First-principles data

Calculations on BaPtSi3 [I4mm] (-4.5% biaxial strain in the (001) plane) with r2SCAN yield a cell parameter a of 4.223 Å, a c lattice constant of 10.46 Å, a ρ_calc of 7.419 g/cm³, an average distance from each atom to its closest neighbor of 2.592 Å, a shortest Pt nearest-neighbour distance of 2.412 Å and a longest Pt bond length in the first coordination shell of 2.649 Å. Measurements on unstrained BaPtSi3 (I4mm) find a = 4.409 Å (X-ray powder diffraction).
With HSE06, we obtain for WNbTaHfC4 [Cm, no. 8] (under uniaxial strain of -1.5% in the [001] direction) an electronic density of states near the Fermi level (within about 0.2 eV) of 0.242 states/eV per atom, an E_strained − E_unstrained of 4.320 meV per atom and an applied uniaxial stress (σ > 0 for tension) of -8.299 GPa.
With HSE06, we obtain for KAu2P [I-42d] (-0.75% biaxial strain in the (001) plane) (remark: doubtful) a calculated minimum direct band gap of 1.362 eV, a m_h* (harmonic average over directions) of 0.305 m₀, an E_strained − E_unstrained of 0.237 meV per atom and a mean biaxial stress (tension positive) of -0.154 GPa.
With HSE06, we obtain for CdO (cadmium oxide) [R3m, no. 160] a calculated minimum direct band gap of 1.061 eV. Experimentally, CdO (Fm-3m) has a smallest direct gap of 2.2 eV.
With MACE-MPA-0 (machine-learned potential), we obtain for Cr3Mo3W6C7N5 [P1, no. 1] (+1% (001) biaxial strain) a volume of 9.9 Å³/atom.
Calculations on HgI (mercury iodide) [I4/mmm, no. 139] (at p = 1 GPa) with LDA yield a calculated bandgap of 1.23 eV. In experiments on HgI (I4/mmm), the band gap is 2.37 eV (at 300 K, by optical absorption, on a single crystal).
With PET-OMat-S (machine-learned potential), we obtain for FePt9Cu2 [P4/mmm] (remark: without LO-TO splitting) an ω_max(Γ) of 194 1/cm.
With MS-PBEl, we obtain for Cs2NpI6 (cesium neptunium iodide) [Fm-3m, no. 225] a calculated bandgap of 1.18 eV.
With SevenNet-0 (machine-learned potential), we obtain for SrPdSb [P63/mmc] an E_f of -0.94 eV per atom.
With MACE-MPA-0 (machine-learned potential), we obtain for Pd2AgSb (palladium silver antimonide) [P4/mmm, no. 123] (remark: without LO-TO splitting) an ω_max(Γ) of 155 1/cm.
Calculations on Ti3GaVSe8 (titanium gallium vanadium selenide) [R3m, no. 160] with PBEsol yield an E_f of -1.00 eV per atom.
With HSE06+D3(BJ), we obtain for SnO (tin oxide) [Pmn2_1, no. 31] (-0.5% (100) biaxial strain) a volume of 17.9 Å³/atom. Experimentally, unstrained SnO (P4/nmm) has a volume of 18.13 Å³/atom (296 K, diffraction).
With r2SCAN+rVV10, we obtain for BiIn2Cu2Co2Sb [P1, no. 1] (P1-ordered, unlike-pair fraction 67%) (remark: doubtful: it includes the strain energy of another functional's geometry) an energy relative to the ordered Pm structure of -2.185 meV per atom.
Calculations on MgHgZn2Te4 (magnesium mercury zinc telluride) [Aem2, no. 39] with PBEsol yield a calculated bandgap of 0.79 eV.
Calculations on La3Ag2NiGa2Sn [Amm2] with SG4 yield an electronic density of states near the Fermi level (within about 0.4 eV) of 0.687 states/eV per atom.
Calculations on 3R-MoS2 with non-SCC DFTB+LJ (tight binding) yield a calculated minimum direct band gap of 2.237 eV.
With optB88-vdW, we obtain for ZrW3S6Te2 [Imm2, no. 44] (under uniaxial strain of -1% in the [001] direction) an electronic density of states near the Fermi level (within about 0.4 eV) of 0.422 states/eV per atom.
With PBEsol, we obtain for TaNb2Mo8 intermetallic [C2/m, no. 12] (+1% (001) biaxial strain) a volume of 16.0 Å³/atom.
Calculations on wolframite-type MgWO4 [P2/c] (+1% biaxial strain in the (001) plane, other dimensions held) with WC yield a calculated bandgap of 3.42 eV. Experiment gives unstrained MgWO4 (wolframite, monoclinic, P2/c) a band gap of 4.06 eV.
With vdW-DF-C09, we obtain for Cu3AsSe4 [P-43m, no. 215] (under uniaxial strain of -1% in the [001] direction) an electronic density of states near the Fermi level (within about 0.2 eV) of 0.491 states/eV per atom, an E_strained − E_unstrained of 0.199 meV per atom and an applied uniaxial stress (σ > 0 for tension) of -0.297 GPa.
Calculations on TiAlO3 (titanium aluminum oxide) [R3m, no. 160] with HSE06 yield a ρ_calc of 3.933 g/cm³, an average distance from each atom to its closest neighbor of 1.834 Å, a cell parameter a of 5.167 Å, a c lattice constant of 6.728 Å and an avg. NN distance at the Ti site (3 neighbors) of 1.939 Å.
With SevenNet-l3i5 (machine-learned potential), we obtain for Lu2O (lutetium oxide) [P-3m1, no. 164] a stiffness matrix element C44 of 45.99 GPa, a Poisson's ratio from the Hill-averaged bulk and shear moduli of 0.260, a longitudinal sound velocity v_l (polycrystalline) of 3.241 km s⁻¹, a shear sound speed (polycrystalline) of 1.845 km s⁻¹ and a Debye temperature from elastic constants of 237.9 K.
With PBEsol, we obtain for Au6InSn intermetallic [Fmmm, no. 69] a calculated bandgap of 0.00 eV.
With HLE17, we obtain for Ag4TeF2 [I4/mmm] a m_h* (harmonic average over directions) of 1.318 m₀.
With PBEsol, we obtain for TaTiCo6 intermetallic [Pmm2, no. 25] (-1% (001) biaxial strain) a longest Ti bond length in the first coordination shell of 2.641 Å and an ε_zz (z normal to the (001) plane) of 1.013 %.
With PBEsol, we obtain for TaMn2Ga intermetallic [P4/mmm, no. 123] (+2.4% (001) biaxial strain) an ε_zz (z normal to the (001) plane) of -2.918 %.
With SevenNet-l3i5 (machine-learned potential), we obtain for RbK2P (rubidium potassium phosphide) [P4/mmm, no. 123] (P4/mmm-ordered, unlike-pair fraction 67%) a volume of 37.2 Å³/atom.
With SOGGA, we obtain for V7InN2 (vanadium indium nitride) [P4/mmm, no. 123] a calculated bandgap of 0.00 eV.
With GAM, we obtain for ordered InP0.6Sb0.4 [Imm2, no. 44] (+3% (001) biaxial strain) an E_strained − E_unstrained of 11.04 meV per atom and a mean biaxial stress (tension positive) of 1.873 GPa.
With PBEsol+DMFT, we obtain for Ru3GaC (ruthenium gallium carbide) [Pm-3m, no. 221] a largest screened d-shell local moment in the paramagnetic phase of 0.206 μ_B, a maximum instantaneous local moment of a d shell of 1.553 μ_B and an effective mass enhancement of 1.305.
Calculations on CaSiH6 [R-3] with HSE06 yield a volume of 9.5 Å³/atom.
Calculations on perovskite VSrO3 with rMS-RPBEl yield a calculated bandgap of 0.00 eV.